## D019 MoIr$_3$
r2SCAN results
unit-cell edge length a: 5.511 Å
cell parameter along the c axis: 4.397 Å
experiment: a = 5.487, c = 4.385 Å (polycrystal, X-ray powder diffraction)

## ordered In$_{0.25}$Ga$_{0.25}$Al$_{0.5}$Sb (I$\bar{4}$)
r2SCAN results
unit-cell edge length a: 6.254 Å
cell parameter along the c axis: 12.52 Å

## Cs$_4$ZnAs$_2$ (R$\bar{3}$m)
HSE06 results
unit-cell edge length a: 6.309 Å
cell parameter along the c axis: 28.42 Å
density ρ: 3.797 g/cc
average nearest-neighbour interatomic distance: 3.105 Å
separation of the closest pair of atoms: 2.312 Å

## Sr2Ca4La (P3m1)
r2SCAN results
unit-cell edge length a: 3.991 Å
cell parameter along the c axis: 23.25 Å
density ρ: 2.456 g/cc
average nearest-neighbour interatomic distance: 3.950 Å
separation of the closest pair of atoms: 3.901 Å

## Y$_2$FeIr$_4$P$_3$ (C222), substitutional cobalt impurity at the iridium site (site 2 of 3), 1/12 substitution
r2SCAN results
unit-cell edge length a: 5.697 Å
lattice parameter b: 5.704 Å
cell parameter along the c axis: 9.802 Å
mean dopant–neighbour distance over the 4 closest atoms: 2.330 Å
atomic volume change ΔΩ/Ω$_0$: -0.768 %

## Ca2SnSe4 (Pbam), Br substituting for Se (next to 4 Ca and 1 Sn), 1 in 16
r2SCAN results
unit-cell edge length a: 7.426 Å
lattice parameter b: 12.07 Å
cell parameter along the c axis: 4.134 Å
mean dopant–neighbour distance over the 5 closest atoms: 2.998 Å
atomic volume change ΔΩ/Ω$_0$: 0.747 %

## Y$_2$Pd$_3$ZnSi$_4$ (P$\bar{4}$m2), substitutional silver impurity at the palladium site (4-fold site), 1/12 substitution
r2SCAN results
unit-cell edge length a: 4.088 Å
cell parameter along the c axis: 10.27 Å
mean dopant–neighbour distance over the 4 closest atoms: 2.575 Å
atomic volume change ΔΩ/Ω$_0$: 0.668 %

## double perovskite strontium aluminum niobate, substitutional arsenic impurity at the aluminum site, 1/4 substitution
r2SCAN results
unit-cell edge length a: 7.879 Å
mean dopant–neighbour distance over the 6 closest atoms: 2.074 Å
atomic volume change ΔΩ/Ω$_0$: 3.580 %

## LiFeAl2O6 (C2/m), Mn substituting for Fe, 1 in 5
HSE06 results
remark: not the ground state
unit-cell edge length a: 4.833 Å
lattice parameter b: 8.422 Å
cell parameter along the c axis: 5.473 Å
mean dopant–neighbour distance over the 6 closest atoms: 1.873 Å
atomic volume change ΔΩ/Ω$_0$: 0.406 %

## ZrSn2S6 (P-31m), N substituting for S, 1 in 18
r2SCAN+D3(BJ) results
unit-cell edge length a: 6.361 Å
cell parameter along the c axis: 5.780 Å
mean dopant–neighbour distance over the 3 closest atoms: 2.087 Å
atomic volume change ΔΩ/Ω$_0$: -3.473 %

## Rb$_2$PdHg$_2$Cl$_8$ (C2/m), substitutional selenium impurity at the chlorine site (1-fold site), 1/16 substitution
HSE06 results
unit-cell edge length a: 11.81 Å
lattice parameter b: 7.101 Å
cell parameter along the c axis: 10.18 Å
average distance from the impurity site to its closest neighbour: 2.421 Å
atomic volume change ΔΩ/Ω$_0$: 0.823 %

## Cr$_4$ZnC$_2$P (P$\bar{6}$m2), substitutional cadmium impurity at the zinc site, 1/4 substitution
r2SCAN results
unit-cell edge length a: 2.965 Å
cell parameter along the c axis: 11.85 Å
mean dopant–neighbour distance over the 12 closest atoms: 2.890 Å
atomic volume change ΔΩ/Ω$_0$: 6.146 %